Simulation summary

When Rb2ZrI3Br3 [R-3m] (at 1 GPa) is calculated with DD-r2SCANH, the computed smallest direct gap is 3.641 eV.

When C9H11NO3 [No. 1] (at 2 GPa) is calculated with HSE06+D3(BJ) (remark: doubtful: the cell isn't fully relaxed), the computed smallest direct gap is 4.510 eV.

When CaI2O2Sr2 [No. 12] is calculated with HSE, the computed smallest direct gap is 4.508 eV.

We ran HSE on MgLa2ZrO6 (magnesium lanthanum zirconium oxide) [No. 148] (+1.5% biaxial strain in the (0001) plane, other dimensions held) and found that its computed smallest direct gap is 5.961 eV, its median energy of optical transitions is 10.09 eV, its E_strain is 6.753 meV/atom and its mean in-plane normal stress in the tension-positive convention is 5.774 GPa.

We ran HSE on ordered Mg0.4Zn0.6S0.2Se0.8 [No. 160] (-1.5% biaxial strain in the (10-10) plane) and found that its computed smallest direct gap is 2.722 eV.

We ran HSE06+D3(BJ) on MgZn5O6 (magnesium zinc oxide) [No. 21] (+1.6% biaxial strain in the (010) plane, other dimensions held) and found that its computed smallest direct gap is 2.690 eV.

We ran HSE on Al5As3Bi3In [No. 156] and found that its computed smallest direct gap is 0.212 eV.

We ran GW (G0W0@PBE) on Ge4Si7Sn [No. 8] (remark: doubtful) and found that its computed smallest direct gap is 0.747 eV.

When Ca2PbO3 [P-3m1] is calculated with LC-ωPBE, the computed smallest direct gap is 7.806 eV.

We ran r²SCAN on post-perovskite MgGeO3 [Cmcm] (+2% biaxial strain in the (100) plane, other dimensions held) and found that its computed smallest direct gap is 3.313 eV. Measurements on unstrained MgGeO3 (Pbca) find an optical gap of 5.68 eV (polycrystal, 295 K, diffuse reflectance).

When scheelite-type lutetium orthovanadate [No. 88] (+1.6% uniaxial strain along [100]) is calculated with HSE, the computed smallest direct gap is 4.074 eV. In experiments on unstrained LuVO4 (I41/amd), the band gap is 3.8 eV (single crystal).

We ran AM05 on CaPdO3 (calcium palladium oxide) [No. 186] and found that its computed smallest direct gap is 1.572 eV.

We ran HSE on ScYAl2O6 (scandium yttrium aluminum oxide) [No. 164] and found that its computed smallest direct gap is 5.996 eV.

We ran LMBJ on the Al-Sn compound Al6Sn5 [No. 167] and found that its computed smallest direct gap is 0.338 eV.

We ran HSE on LiZn2AlSe4 (lithium zinc aluminum selenide) [No. 82] and found that its computed smallest direct gap is 3.023 eV, its G_Hill is 24.77 GPa, its VRH-averaged elastic modulus E is 64.12 GPa, its elastic stiffness c11 is 72.75 GPa, its elastic stiffness c12 is 42.11 GPa and its elastic stiffness c13 is 40.87 GPa.

When In2O3 (indium sesquioxide) [No. 63] is calculated with GW (G0W0@r2SCAN), the computed smallest direct gap is 1.693 eV. When In2O3 (cubic, Ia-3) is measured, the band gap is 2.8 eV (direct).

When ordered Cd0.2Hg0.6Mg0.2Se [No. 44] (at 4.5 GPa) is calculated with B3LYP, the computed smallest direct gap is 1.131 eV and the median energy of optical transitions is 5.527 eV.

We ran SCAN on Mg2In2O5 (magnesium indium oxide) [No. 194] and found that its computed smallest direct gap is 2.156 eV.

We ran evGW0@r2SCAN on Ca2AgCuS2F2 [P-4m2] and found that its computed smallest direct gap is 2.435 eV and its median energy of optical transitions is 7.156 eV.

We ran DD-PBE0 on NaCdBr3 [R-3] and found that its computed smallest direct gap is 5.187 eV.

When K5CuBi2 [R-3m] is calculated with DFT-LDA, the computed smallest direct gap is 0.373 eV.

When STe2Zn3 [No. 156] (+1% uniaxial strain along [1-100], other dimensions held) is calculated with HSEsol, the computed smallest direct gap is 1.065 eV.

When chalcopyrite magnesium silicon arsenide is calculated with r2SCAN0, the computed smallest direct gap is 2.657 eV and the median energy of optical transitions is 5.761 eV. In experiments on it, the band gap is 1.83 eV.

When ordered Ag2Sn0.5Si0.5STe2 [No. 8] (+3.6% uniaxial strain along [010], other dimensions held) is calculated with sX-LDA, the computed smallest direct gap is 0.836 eV.

We ran r2SCAN+rVV10 on C4H10N4S2 [No. 2] (at 4 GPa) and found that its computed smallest direct gap is 3.718 eV.

When HLuSe [No. 187] is calculated with HSE, the computed smallest direct gap is 2.752 eV and the median energy of optical transitions is 6.350 eV.

When ordered Hg0.375Zn0.625S0.75Se0.25 [No. 156] (+1.6% biaxial strain in the (0001) plane, other dimensions held) is calculated with HSE, the computed smallest direct gap is 0.778 eV.

We ran HSE06@PBE on halite (table salt) (+2.25% biaxial strain in the (110) plane, other dimensions held) and found that its computed smallest direct gap is 6.236 eV. As measured, unstrained NaCl (Fm-3m) has a band gap of 8.5 eV.

We ran r2SCAN+D3(BJ) on SnSSe [R3m] (remark: doubtful: it relaxed to a cell whose proportions differ from the given one's by over 8%) and found that its computed smallest direct gap is 0.381 eV.

We ran HSE03 on SbF3 (antimony(III) fluoride) [No. 194] and found that its computed smallest direct gap is 5.304 eV and its median energy of optical transitions is 7.685 eV.

When orthorhombic barium titanium oxide (+1.5% shear strain between [010] and [100]) is calculated with vdW-DF-C09, the computed smallest direct gap is 2.293 eV. As measured, unstrained BaTiO3 (tetragonal, P4mm) has a smallest direct gap of 3.13 eV (single crystal, 298 K, from k^2 extrapolation, optical absorption edge).

We ran HSE on KYO2 (potassium yttrium oxide) [No. 194] and found that its computed smallest direct gap is 5.759 eV.